crystal; symmetry; system; method; remark; result; experimental value
rhombohedral IGZO (112̄0) surface; R3m, #160; 8.2 Å thick layer; DFT-LDA; -; ionization energy 6.32 eV; -
monoclinic vanadium oxyphosphate; C2/m, #12; -; HSE06 hybrid DFT; -; calculated band-gap energy 3.28 eV; -
cubic NaLiSiH₆ (110) surface; F4̄3m, #216; 10.0 Å thick layer; r2SCAN meta-GGA; doubtful; geometric slab thickness excluding atomic radii 9.627 Å; -
CaMg₂I₆; -; neutral Mg monovacancy (V_{Mg}) in a sheet, 27 atoms/cell; DFT (PBEsol); doubtful; ionization energy 5.90 eV; -
tetragonal ordered Ge₀.₅Si₀.₅O₂; I4̄, #82; Ga at the Ge position (Ga_{Ge}), on 1 of 5 sublattice sites; PET-OMat-S (machine-learned potential); -; substitution energy E_sub 1.51 eV; -
Bi2Te3; R-3m; -; PBEsol+D3(BJ); -; volume per atom 32.4 Å³/atom; volume = 33.87 Å³/atom (diffraction)
monoclinic SnSi₅; Pm, #6; -; GFN1-xTB (tight binding); -; volume per atom 23.3 Å³/atom; -
monoclinic LiCoF₄ (010) surface; P2₁/c, #14; 4.8 Å thick layer; WC; not the ground state; highest spin magnetic moment among all atomic sites 3.030 Bohr magnetons; -